{"formula": "Al6P2SbAs3", "sg": "Cm", "xc": "PBE", "calculated band gap E_g [eV]": 0.96}
{"formula": "HfZr₃O₈", "sg": "C2/m, #12", "xc": "PBE", "calculated band gap E_g [eV]": 3.51}
{"formula": "Bi₂SbAsS₃Te₃", "case": "free-standing 2D crystal", "xc": "HSE06", "calculated band gap E_g [eV]": 1.21}
{"formula": "SnGeO₄", "sg": "I4₁/a, #88", "case": "(001) surface plane, t_film = 5.4 Å", "xc": "PBEsol", "calculated band gap E_g [eV]": 1.40}
{"formula": "InAlAs2", "sg": "P3m1", "case": "(11-20) surface, 4.1 Å film", "xc": "HSEsol", "calculated band gap E_g [eV]": 2.55}
{"formula": "ScIn₃", "case": "(111)-oriented film, about 13 Å thick, with magnesium in place of the outermost indium", "xc": "PBEsol", "calculated band gap E_g [eV]": 0.00}
{"formula": "BiSbTe₃", "sg": "R3m, #160", "case": "free-standing 2D crystal, 1-layer", "xc": "HSE06@PBE", "calculated band gap E_g [eV]": 1.25}
{"formula": "ZrO2", "sg": "Pca21", "xc": "PBE0@PBE", "calculated band gap E_g [eV]": 6.63, "experimental value": "ZrO2 (phase not stated): band gap 5.8 eV"}
{"formula": "D03 Mg₃La", "xc": "PBE+D3", "calculated band gap E_g [eV]": 0.00, "experimental value": "band gap 0 eV (a metal, no gap)"}
{"formula": "AsP", "sg": "Cmc2₁, #36", "xc": "rSCAN", "remark": "doubtful: so small a gap may close between the k-points", "calculated band gap E_g [eV]": 0.09, "experimental value": "P0.5As0.5 (alloy, Cmce): band gap 0.26 eV (absorption edge from polarised infrared reflection)"}
{"formula": "Al8C4SO3", "sg": "R3m", "xc": "PBEsol", "calculated band gap E_g [eV]": 0.00}
{"formula": "1T-HfS2", "sg": "P-3m1", "case": "sheet, 4 layers", "xc": "PBE+D3(BJ)", "calculated band gap E_g [eV]": 1.06, "experimental value": "bulk HfS2 (1T layered, P-3m1): band gap 2.0 eV"}
{"formula": "Zn₃Cd₂HgS₆", "sg": "P1, #1", "xc": "HSE06@PBE", "calculated band gap E_g [eV]": 2.21}
{"formula": "rutile HfO₂", "case": "(100) surface plane, t_film = 12.0 Å", "xc": "PBE0@PBE", "calculated band gap E_g [eV]": 6.74, "experimental value": "HfO2 (phase not stated): band gap 6.0 eV (gate dielectric)"}
{"formula": "MoSSe", "sg": "Imm2, #44", "case": "free-standing 2D crystal, 2L", "xc": "PBE+D3(BJ)", "calculated band gap E_g [eV]": 1.11, "experimental value": "MoSSe (P3m1): band gap 1.96 eV (film, 1 layer, 13 K, scanning tunnelling spectroscopy)"}
{"formula": "HfPtS4", "sg": "P2/m", "case": "sheet, 3 layers", "xc": "LDA", "calculated band gap E_g [eV]": 0.75}
{"formula": "Sn3S2Se4", "case": "sheet", "xc": "SCAN", "calculated band gap E_g [eV]": 1.22}
{"formula": "MnP-type NiSi", "sg": "Pnma, #62", "case": "(110) surface plane, t_film = 4.2 Å", "xc": "PBEsol", "calculated band gap E_g [eV]": 0.00, "experimental value": "bulk NiSi (Pnma): band gap 0 eV (a metal, no gap)"}
{"formula": "SbScSe2Te", "sg": "R3m", "case": "sheet, 1 layer", "xc": "LDA", "calculated band gap E_g [eV]": 0.59}
{"formula": "Ga4P3N", "sg": "P-43m", "xc": "PBE", "calculated band gap E_g [eV]": 0.00}
{"formula": "B2 ScRu", "sg": "Pm-3m", "xc": "LDA", "calculated band gap E_g [eV]": 0.00}
{"formula": "HfTiO₄", "sg": "Pmma, #51", "xc": "GLLB-SC", "calculated band gap E_g [eV]": 4.13, "experimental value": "HfTiO4 (orthorhombic, Pbcn): optical gap 3.42 eV (film, annealed, indirect allowed transition, XPS Hf:Ti 0.38:0.62, optical absorption)"}
{"formula": "AgAl", "sg": "P-3m1", "xc": "WC", "calculated band gap E_g [eV]": 0.00}
{"formula": "CdZn₄Se₃Te₂", "sg": "R3m, #160", "xc": "optB88-vdW", "remark": "doubtful: so small a gap may close between the k-points", "calculated band gap E_g [eV]": 0.04}
{"formula": "SrCaSTe", "sg": "R3m, #160", "xc": "PBE", "calculated band gap E_g [eV]": 1.55}
{"formula": "ε-FeSi", "case": "(001) surface plane, t_film = 11.1 Å", "xc": "LAK", "remark": "doubtful", "calculated band gap E_g [eV]": 0.00, "experimental value": "bulk FeSi (cubic, P213): band gap 0.06 eV (single crystal, electrical resistivity)"}
{"formula": "Ta₂O₅", "sg": "Cmmm, #65", "xc": "LDA", "calculated band gap E_g [eV]": 1.97, "experimental value": "Ta2O5 (phase not stated): band gap 4.0 eV"}
{"formula": "IrCoAl2", "case": "(110) film, about 8 Å thick, with Ti for the outermost Al", "xc": "PBE", "calculated band gap E_g [eV]": 0.00}
{"formula": "InGaAl₂Se₆", "sg": "R3, #146", "xc": "HSE06@PBE", "calculated band gap E_g [eV]": 0.96}
{"formula": "chalcopyrite CdGeP₂", "case": "(110) surface plane, t_film = 8.1 Å", "xc": "HSE06@PBE", "calculated band gap E_g [eV]": 1.51, "experimental value": "CdGeP2 (chalcopyrite, I-42d): band gap 1.72 eV (300 K, direct, undoped)"}
{"formula": "InGaMgO₄", "sg": "R3m, #160", "xc": "LDA", "calculated band gap E_g [eV]": 2.14}
{"formula": "Ga₂AlAs₂Sb", "sg": "Imm2, #44", "case": "(100) surface plane, t_film = 4.2 Å", "xc": "HSE06@PBE", "calculated band gap E_g [eV]": 1.66}